Calculated properties

Task: estimate the PET-OMat-S (machine-learned potential) result for Y₆Rh₅Pd (Cmmm, #65).
Answer: V/N 20 A^3/atom

Task: estimate the r2SCAN result for Ni₃PdCu₈Si₄ (Immm, #71).
Answer: V/N 12 A^3/atom

Task: estimate the r²SCAN+D3(BJ) result for Sc₃AuO₆ (P1̄, #2).
Answer: V/N 11 A^3/atom

Task: estimate the r2SCAN result for HfAu₅Zn₄ (P4/mmm, #123).
Answer: V/N 16 A^3/atom

Q: What does PBEsol give for MnPt₃Cu (Cmcm, #63) (remark: not the ground state)?
A: The V/N is 14 A^3/atom.

Q: What does r2SCAN give for Ag2AsSe3 (Imm2)?
A: The V/N is 26 A^3/atom.

Q: What does r2SCAN give for PdAuSnBi (P3m1, #156)?
A: The V/N is 23 A^3/atom.

Q: What does PET-OMat-S (machine-learned potential) give for triclinic RhBi₂?
A: The V/N is 27 A^3/atom.
Experimentally, RhBi2 (P21/c) has a volume of 24.14 Å³/atom (diffraction).